Simulation summary

1. beryllium cadmium zinc sulfide BeCdZn$_2$S$_4$ (R3m), (0001) in-plane biaxial strain of -3%: TPSS theoretical min. direct gap 1.666 eV
2. Na2BrI (R-3m): BEEF-vdW lowest zone-center optical phonon frequency (negative if imaginary) 58.61 cm-1
3. cadmium silicide CdSi (Cmcm): vdW-DF-cx heat of formation 0.27 eV per atom
4. HfSeTe (P6$_3$mc): r2SCAN+D3(BJ) (remark: doubtful: the gap is so narrow that the bands may be crossed or inverted) theoretical min. direct gap 0.952 eV
5. GeSi$_5$ (P3m1), (0001) in-plane biaxial strain of -2.25%: PET-OMAD-S (machine-learned potential) volume per atom 19.7 Å3/atom
6. Cd$_2$MgSeTe$_2$ (P3m1): revTPSS theoretical min. direct gap 0.726 eV
7. potassium indium hydride K$_2$InH$_5$ (P4/mmm): N12 electron effective mass 0.43 m_e
8. manganese iron boride MnFeB$_2$ (Amm2), biaxially strained by +4.5% in the (001) plane, cell otherwise fixed: AM05 net magnetic moment μ 0.81 Bohr magnetons per atom [experimental value: unstrained MnFeB2 (alloy, Pnma): saturation moment per atom 0.6816 μB (magnetometry)]
9. Cs3NaMoWO8 (P3m1), -0.5% biaxial strain in the (0001) plane: PET-MAD-S 1.6 (machine-learned potential) elastic strain energy 0.215 meV per atom, average in-plane normal stress (+ tensile, − compressive) -0.338 GPa
10. hafnium titanium nitride HfTiN (P4/nmm): PET-MAD-S 1.6 (machine-learned potential) bulk modulus B 160 GPa
11. cesium actinium selenide CsAcSe$_2$ (P6$_3$/mmc), (11$\bar{2}$0) in-plane biaxial strain of +1.6%: PBE0 theoretical min. direct gap 4.147 eV
12. yttrium sesquiselenide (C2/m), (001) in-plane biaxial strain of -1.5%: HSE06 theoretical VBM–CBM gap 1.98 eV
13. TaSbO$_5$ (P4/nmm): GGA-PBEsol theoretical min. direct gap 2.369 eV
14. cadmium tin sulfide CdSnS$_2$ (P4/mmm): HSE06 near-Fermi-level density of states (DOS, window half-width ≈ 0.2 eV) 0.128 states/eV per atom
15. YCa$_2$SbO$_6$ (R3): SevenNet-0 (machine-learned potential) heat of formation -2.72 eV per atom
16. Fr2BaSrF6 (Fm-3m), -1% biaxial strain in the (111) plane: GGA-PBEsol volume per atom 23.2 Å3/atom